{"compound": "hexagonal ReMoS4", "space_group": "P-6m2", "method": "r²SCAN", "remark": "doubtful: a missing or small moment may come from starting with too little spin, or none", "electronic density of states near the Fermi level (within about 0.2 eV) [states/eV per atom]": 0.557}
{"compound": "monoclinic Si8C5Ge3", "space_group": "Pm", "system": "under 10 GPa", "method": "GGA-PBE", "calculated band gap E_g [eV]": 0.0}
{"compound": "orthorhombic NiGd", "space_group": "Cmcm", "system": "uniaxially strained by -1.2% along [001]", "method": "GGA-PBE", "cell volume per atom [Å³ per atom]": 21, "experiment": "unstrained NiGd (Cmcm): volume = 20.62 Å³/atom (diffraction)"}
{"compound": "Ti4IrAg3", "space_group": "P4/mmm", "method": "MACE-MPA-0 (machine-learned potential)", "minimum optical phonon frequency ω_min at the Γ point (imaginary modes negative) [cm^-1]": -69.92}